Calculated properties

DFT-PBEsol run on Rb2SbCl6 (Fm-3m), S substituting for Cl, 1 in 24 finished: lattice constant a = 10.09 Å, mean distance from the doped site to its nearest neighbour = 2.313 Å, change in volume per atom = -0.397 %
PBE+D3(BJ) run on Sn₅ZnO₆ (Pmm2, orthorhombic) finished: lattice constant a = 3.826 Å, lattice constant b = 11.61 Å, lattice constant c = 4.713 Å, density = 5.986 g/cm³, mean distance to the nearest neighbour = 2.159 Å, mean spacing of the layers = 4.713 Å
DFT (r2SCAN) run on tohdite (HAl₅O₈), Sn_{Al} (site 2 of 3), 1/10 substitution finished: lattice constant a = 5.664 Å, lattice constant c = 9.109 Å, mean distance from the doped site to its 6 nearest neighbours = 2.190 Å, change in volume per atom = 7.248 %
DFT-PBE run on CuAu7 (Fm-3m), Pt substituting for Cu, 1 in 4 finished: lattice constant a = 8.223 Å, mean distance from the doped site to its 12 nearest neighbours = 2.934 Å, change in volume per atom = 0.338 %
DFT-PBEsol run on LiHg₃ (P6₃/mmc, hexagonal), Mg_{Li}, +1.2% equibiaxial strain parallel to (0001), Mg doping level 25% finished: lattice constant a = 6.318 Å, lattice constant c = 4.770 Å, mean distance from the doped site to its 12 nearest neighbours = 3.084 Å, change in volume per atom = 1.220 %
PBE+D3(BJ) run on WMo2ReS8 (Imm2), N substituting for S (site 4 of 4), 12.5% N finished: lattice constant a = 3.103 Å, lattice constant b = 24.01 Å, lattice constant c = 5.367 Å, mean distance from the doped site to its 3 nearest neighbours = 2.048 Å, change in volume per atom = -3.132 %
DFT-PBE run on HfTiSi₂ (P2₁/m, monoclinic), Zr_{Hf}, (100) biaxial strain ε_∥ = +3% (ordered-cell indexing), 12.5% Zr finished: lattice constant a = 5.064 Å, lattice constant b = 3.830 Å, lattice constant c = 6.963 Å, mean distance from the doped site to its 7 nearest neighbours = 2.760 Å, change in volume per atom = 0.153 %
DFT-PBEsol run on Ag₄CuAl₅ (P6̄m2, hexagonal), Cd_{Ag} (site 1 of 2), 25% Cd-doped finished: lattice constant a = 2.871 Å, lattice constant c = 22.84 Å, mean distance from the doped site to its 12 nearest neighbours = 3.012 Å, change in volume per atom = 3.906 %
DFT-PBE run on TiNbO4 (Cmmm) finished: lattice constant a = 6.683 Å, lattice constant b = 6.822 Å, lattice constant c = 2.987 Å, density = 4.994 g/cm³, mean distance to the nearest neighbour = 2.005 Å, shortest distance between two atoms = 1.990 Å
PBE+D3(BJ) run on W₄S₅Se₃ (Pm, monoclinic) finished: lattice constant a = 5.540 Å, lattice constant b = 3.200 Å, lattice constant c = 12.39 Å, β of the conventional cell = 90.02 °
PBE+D3(BJ) run on WMoS₂Se₂ (P3m1, trigonal), Sb_{Se} (next to 3 W), 1/8 substitution finished: lattice constant a = 3.219 Å, lattice constant c = 12.51 Å, mean distance from the doped site to its 3 nearest neighbours = 2.773 Å, change in volume per atom = 0.896 %
DFT-PBE run on ScCuS2 (P3m1) finished: lattice constant a = 3.753 Å, lattice constant c = 6.015 Å [experimental value: a = 3.733, c = 6.098 Å (trigonal, single crystal)]
rVV10 run on W₄Se₅Te₃ (P1, triclinic) finished: lattice constant a = 3.442 Å, lattice constant b = 5.940 Å, lattice constant c = 14.11 Å
DFT-PBEsol run on In₂Ga₃Al₃N₈ (Pm, monoclinic), Mn_{Al} (site 2 of 3), 1/6 substitution finished: lattice constant a = 7.635 Å, lattice constant b = 3.250 Å, lattice constant c = 7.779 Å, mean distance from the doped site to its 4 nearest neighbours = 1.984 Å, change in volume per atom = 0.549 %
DFT-PBE run on TaNbC₂ (P6̄m2, hexagonal), Ru_{Ta} (site 1 of 2), 1/9 substitution finished: lattice constant a = 3.709 Å, lattice constant c = 13.23 Å, mean distance from the doped site to its 5 nearest neighbours = 2.178 Å, change in volume per atom = -0.637 %
DFT-PBE run on YScSi₂O₇ (C2, monoclinic), Fe_{Si}, 1/6 substitution finished: lattice constant a = 6.769 Å, lattice constant b = 8.772 Å, lattice constant c = 4.776 Å, mean distance from the doped site to its 4 nearest neighbours = 1.785 Å, change in volume per atom = 1.260 %
PBE+D3(BJ) run on W3MoSe6Te2 (Pm) finished: lattice constant a = 5.758 Å, lattice constant b = 3.329 Å, lattice constant c = 13.09 Å
DFT-PBE run on NiAs-type ZrTe (P63/mmc) finished: lattice constant a = 3.749 Å, lattice constant c = 7.926 Å [experimental value: a = 3.953, c = 6.647 Å (NiAs type, 298 K)]
DFT-PBEsol run on PtSnS (P213), N substituting for S, 1 in 8 finished: lattice constant a = 6.060 Å, mean distance from the doped site to its 4 nearest neighbours = 2.304 Å, change in volume per atom = -2.449 %
DFT-PBEsol run on Ti₇C₂N₅ (C2/m, monoclinic) finished: lattice constant a = 9.483 Å, lattice constant b = 4.221 Å, lattice constant c = 6.689 Å, density = 5.377 g/cm³, mean distance to the nearest neighbour = 2.101 Å, β of the conventional cell = 98.07 °
DFT-PBE run on LiNi₂Sn (Fm3̄m, cubic) finished: lattice constant a = 6.009 Å, density = 7.440 g/cm³, mean distance to the nearest neighbour = 2.602 Å, shortest distance between two atoms = 2.602 Å [experimental value: a = 5.963 Å (diffraction)]
DFT-PBEsol run on Na₂Mn₂AsSb (P4mm, tetragonal) (remark: not the ground state) finished: lattice constant a = 3.918 Å, lattice constant c = 7.550 Å
DFT-PBEsol run on LiCu₃I₄ (P4̄3m, cubic), Se_{I}, 1/16 substitution finished: lattice constant a = 5.992 Å, mean distance from the doped site to its 4 nearest neighbours = 2.340 Å, change in volume per atom = -1.673 %
DFT-PBEsol run on CdZnGa₄O₈ (F4̄3m, cubic), Pb_{Ga}, 1/8 substitution finished: lattice constant a = 8.635 Å, mean distance from the doped site to its 6 nearest neighbours = 2.270 Å, change in volume per atom = 4.677 %